* ordered AlP₀.₅As₀.₅ [P3m1, trigonal]: DFT (LDA) shear modulus (Hill average) 44.35 GPa, Young's modulus (Hill average) 112.5 GPa, elastic constant C11 146.7 GPa, elastic constant C12 55.08 GPa, elastic constant C13 39.81 GPa
* HfV [P-6m2, hexagonal], lattice parameters set to TiV values: DFT-PBE density of states within about 0.2 eV of the Fermi level 1.455 states/eV per atom, mean Fermi velocity 2.739 10⁵ m/s
* Gd2Sn2O7 [Fd-3m], -4.5% biaxial strain in the (001) plane: rigid-ion Morse (force field) volume 12.6 Å³/atom
* ISbSe [Pnma, orthorhombic], ε = +1% along [100], all other strain components zero: PBE+D3(BJ) energy relative to the unstrained cell 0.273 meV/atom, uniaxial stress, positive in tension 0.328 GPa
* SSb₂Te₂ [Cm, monoclinic], under 3 GPa: r2SCAN+D3(BJ) longest distance from Sb to its first shell of neighbours 3.150 Å, change in volume -9.826 %
* rock salt ClLi, under biaxial strain of +2% in the (001) plane: DFT-HSE06 calculated band gap 7.77 eV [lab value: unstrained ClLi (NaCl structure, Fm-3m): band gap = 9.5 eV (approximate value)]
* GePdPt₅Si₅ [Pm, monoclinic]: DFT-PBE density 11.90 g/cm³, mean distance to the nearest neighbour 2.464 Å, lattice constant a 6.087 Å, lattice constant b 3.479 Å, lattice constant c 8.536 Å, β of the conventional cell 91.31 °
* CHf₃N₃V [Amm2, orthorhombic], +3% [010]/[001] shear strain: DFT-PBE density of states within about 0.2 eV of the Fermi level 0.363 states/eV per atom, spin polarisation near the Fermi level 12.74 %, largest spin moment on one atom 0.941 μB, energy relative to the unstrained cell 4.808 meV/atom, shear stress 4.492 GPa
* AlB2-type B₂Y [P6/mmm, hexagonal]: DFT-r2SCAN density 5.037 g/cm³, mean distance to the nearest neighbour 2.175 Å, lattice constant a 3.300 Å, lattice constant c 3.863 Å, mean distance from the Y site to its 12 nearest neighbours 2.713 Å [lab value: density = 5.05 g/cm³ (AlB2 type, calculated from lattice parameters), a = 3.29, c = 3.835 Å (AlB2 type)]
* Ag6PAs [P4/mmm]: SCAN calculated band gap 0.00 eV
* O₆Pb₂TiZr [Pmm2, orthorhombic], under biaxial strain of -1.2% in the (010) plane: DFT (LDA) volume 13.0 Å³/atom
* AuNb₆Pt [Pm-3, cubic], under biaxial strain of -0.8% in the (001) plane: DFT-PBE density of states within about 0.2 eV of the Fermi level 1.214 states/eV per atom, energy relative to the unstrained cell 3.375 meV/atom, mean in-plane stress, positive in tension -3.468 GPa
* FePd [Pm-3m, cubic]: MS2 (remark: not the ground state) density of states within about 0.2 eV of the Fermi level 1.003 states/eV per atom, mean Fermi velocity 3.393 10⁵ m/s, spin polarisation near the Fermi level -73.46 %, largest spin moment on one atom 3.122 μB [lab value: FePd (CuAuI type, P4/mmm): ordered moment = 2.85 μB (for Fe)]
* AlTi [P-6m2, hexagonal], under biaxial strain of +1.6% in the (11-20) plane: PET-OMat-S (machine-learned potential) volume 16.9 Å³/atom
* GeMgNP [P3m1, trigonal]: DFT-PBEsol (remark: without LO-TO splitting) highest zone-center phonon 703 cm-1
* NiAs-type CrTe, under biaxial strain of -2% in the (0001) plane: BLYP volume 24.8 Å³/atom [lab value: unstrained CrTe (P63/mmc): volume = 21.31 Å³/atom (diffraction)]
* Bi₂Cr₂Fe₂O₉ [P2₁/c, monoclinic]: PBE+U volume 14.0 Å³/atom
* Ge₂SbScTe₅ [P3m1, trigonal], under biaxial strain of +3% in the (0001) plane: rev-vdW-DF2 strain normal to the (0001) plane -2.450 %
* Nb2CP [P63/mmc]: DFT-r2SCAN density of states within about 0.2 eV of the Fermi level 0.314 states/eV per atom
* HfZrCN [P3m1]: PET-MAD-S 1.6 (machine-learned potential) elastic constant C44 105.6 GPa, Poisson's ratio (Hill average) 0.237, longitudinal speed of sound in a polycrystal 6.405 km/s, transverse speed of sound in a polycrystal 3.759 km/s, elastic Debye temperature 537.9 K
* TaNbCN [P3m1], -1.2% uniaxial strain along [0001]: DFT-r2SCAN mean transverse strain 0.191 %
* B2 MgPd: PET-OMat-S (machine-learned potential) volume 16.2 Å³/atom [lab value: volume = 15.78 Å³/atom (diffraction)]
* La₂O₆RuTi [P4/mmm, tetragonal]: WC (remark: doubtful: it includes the strain energy of another functional's geometry) formation energy -2.72 eV/atom
* Se [P3₁21, trigonal], ε = +1.5% along [0001], all other strain components zero: PBE+D3(BJ) electron effective mass 0.09 m_e